* HfSiC$_{2}$ (R3m): PET-OMAD-S (machine-learned potential) volume 13.0 Å³/atom
* CrNbSe4 (Pmn21): rev-vdW-DF2 volume 21.4 Å³/atom
* PdNi$_{4}$ (C2/m): EAM (force field) volume 11.8 Å³/atom
* TaWGe$_{2}$Si$_{2}$ (Cm): PBEsol volume 14.6 Å³/atom
* Ta$_{6}$CN$_{5}$ (Amm2): MACE-MPA-0 (machine-learned potential) volume 11.3 Å³/atom
* nantokite (copper(I) chloride): PBEsol volume 18.6 Å³/atom; vs measured: volume 19.90 Å³/atom (diffraction)
* Ca$_{2}$CrWO$_{8}$ (I$\bar{4}$m2): r2SCAN volume 14.3 Å³/atom
* alpha-quartz silica (P3$_{2}$21): PBEsol volume 12.8 Å³/atom; vs measured: volume 12.58 Å³/atom (diffraction)
* MgZnGe$_{2}$O$_{6}$ (R3): PBEsol volume 9.9 Å³/atom
* BaSr$_{2}$Cl$_{6}$ (P$\bar{6}$): PBEsol volume 25.6 Å³/atom
* SbPbAsO$_{6}$ (P312): r2SCAN volume 13.7 Å³/atom
* Fe$_{2}$Co$_{2}$PdPtNi$_{2}$ (R3m): PBE volume 12.6 Å³/atom
* Ta$_{3}$NbV$_{2}$N$_{6}$ (P3): PBE volume 10.9 Å³/atom
* CdIn2Se4 (P-42m): PBE volume 30.3 Å³/atom
* CuPt-ordered GaP$_{0.5}$As$_{0.5}$: PBE volume 22.2 Å³/atom
* sodalite-type magnesium oxide: MACE-MPA-0+D3(BJ) (machine-learned potential) volume 14.6 Å³/atom; vs measured: MgO (Fm-3m): volume 9.34 Å³/atom (diffraction)